## CaCu2SiSe4 (space group #23)
r2SCAN results
formation energy: -0.8 eV per atom

## LaOBr (space group #129)
PBEsol results
formation energy: -3.0 eV per atom

## BeTiO3 (space group #12)
r2SCAN results
volume: 9 Å³ per atom

## LiNbO2 (space group #194)
r2SCAN results
mean lattice thermal conductivity with one isotope of each element at 300 K by the Boltzmann equation in r2SCAN: 20.48 W/(m K)
share of the heat-carrying phonons' scattering that is by four-phonon collisions at 300 K by the Boltzmann equation in r2SCAN: 15 %

## ordered Zr0.5Ti0.5S3 (space group #6)
HSE06+D3 results
theoretical band gap: 1.4 eV

## face-centered cubic Sn
r2SCAN results
volume: 27 Å³ per atom
measured: Sn (I41/amd): volume 27.05 Å³/atom (diffraction)

## Li5Al6H5 (space group #139)
r²SCAN+rVV10 results
difference between the highest and the lowest plasma frequency: 8.45 eV

## ThSbTe (space group #71)
rev-vdW-DF2 results
density: 8.26 g/cm³
energy above competing phases: 73 meV/atom
states at Fermi level: 0.33 per eV per atom

## YOBr3 (space group #4)
r²SCAN+rVV10 with independent particles and HSE06's gap, where absorption reaches 1 per μm results
remark: by direct transitions alone, 0.29 eV above the indirect gap
photon energy at which absorption reaches 1 per μm: 3.16 eV

## Li2TaNbO6 (space group #146)
r2SCAN results
highest vibration at Γ, without the longitudinal shift: 792 cm⁻¹
strongest Raman line between 120 and 400 cm⁻¹: 265 cm⁻¹
scattering efficiency of the strongest Raman line between 120 and 400 cm⁻¹: 79.5 10⁻⁹ per cm and steradian
scattering efficiency of all the Raman lines between 120 and 400 cm⁻¹, longitudinal ones aside: 310.1 10⁻⁹ per cm and steradian
share of the strongest Raman line between 120 and 400 cm⁻¹ in the spectrum's area: 9 %

## CaSbTe2 (space group #123)
r²SCAN+rVV10 results
volume: 32 Å³ per atom

## Na2PtS2 (space group #71)
r²SCAN+rVV10 results
formation energy: -1.0 eV per atom

## RaPd(CN2)2 (space group #83)
r2SCAN results
highest vibration at Γ, without the longitudinal shift: 1977 cm⁻¹
frequency of the strongest Raman line: 444 cm⁻¹
scattering efficiency of the strongest Raman line above 50 cm⁻¹: 2179.2 10⁻⁹ per cm and steradian
scattering efficiency of all the Raman lines above 50 cm⁻¹, longitudinal ones aside: 3512.6 10⁻⁹ per cm and steradian
share of the strongest Raman line in the area of all above 50 cm⁻¹, longitudinal ones aside: 62 %

## Na3TeF (space group #194)
r2SCAN results
density: 3.44 g/cm³
energy above competing phases: 17 meV/atom
cohesive energy: 3.12 eV/atom

## FeN (space group #216)
HSE06 results
theoretical band gap: 1.6 eV

## B2 PdBe
PBEsol with the coupling to phonons results
Sommerfeld coefficient γ: 4.14 mJ/(mol K²)

## Bi3GaSe6 (space group I41/amd)
r²SCAN+rVV10 results
formation energy: -0.4 eV per atom

## CaY4Co2 (space group #164)
r2SCAN results
formation energy: 0.0 eV per atom

## Li2GeSiO4 (space group #8)
r2SCAN results
net magnetic moment: 0.0 μB per atom

## Cd3SnP2S2 (space group #26)
r²SCAN+rVV10, averaged at 300 K results
mean hole mass: 0.53 mₑ

## Rb3TlCl4 (space group #166)
r²SCAN+rVV10 results
formation energy: -2.0 eV per atom

## Al(NH3)2I3 (space group C2/m)
HSE06+D3 results
theoretical band gap: 3.3 eV

## Sn(SCN)2 (space group P-1)
r²SCAN+rVV10, averaged at 300 K results
mean hole mass: 1.08 mₑ

## Cs3GeI3Br2 (space group #25)
r²SCAN+rVV10 results
formation energy: -1.4 eV per atom

## CdGeO3 ilmenite (space group R-3)
an independent-particle absorption spectrum (r²SCAN, shifted to HSE06's gap) results
birefringence at 589 nm: 0.019
refractive index at 589 nm: 2.01
theoretical height of the onset of absorption above the band gap: 0.30 eV

## K3H2 (space group #164)
rev-vdW-DF2 results
theoretical band gap: 0.0 eV

## Ba2CaUO6 (space group #14), temperature: 300
Boltzmann equation in r²SCAN results
mean lattice thermal conductivity at 300 K by the Boltzmann equation in r2SCAN: 1.62 W/(m K)

## anti-CdI2-type Ag2F
isotropic Eliashberg theory in PBEsol results
superconducting temperature by isotropic Eliashberg theory: 0.0 K
measured: superconducting temperature 0.066 K (hexagonal)

## Li2ZnGeTe4 (space group #82)
r²SCAN with spin-orbit coupling results
split-off energy of the valence edge in r2SCAN: 0.841 eV
spin splitting at the valence edge in r2SCAN: 7 meV
Rashba coefficient of the valence edge in r2SCAN: 0.23 eV Å
share of the valence edge's spins on one axis in r2SCAN: 50 %
overall share of the valence edge's spins on one axis in r2SCAN: 50 %

## Au2BiP2 (space group #12)
HSE06 results
theoretical least direct gap: 0.47 eV

## SnS (space group #141)
r²SCAN+rVV10 results
volume: 24 Å³ per atom
measured: SnS (Pnma): volume 24.31 Å³/atom (diffraction)

## CaPd5 (space group #191)
r2SCAN results
share of sunlight that a flat surface absorbs: 33 %
plasmonic quality −ε1/ε2 at 800 nm: 0.69
reflectance at 800 nm: 72 %
transmittance of daylight through a film 10 nm thick: 27 %
contrast of the reflectance between polarisations at 800 nm: 6 points
ratio of the second-greatest to the greatest of the three principal plasma energies: 0.81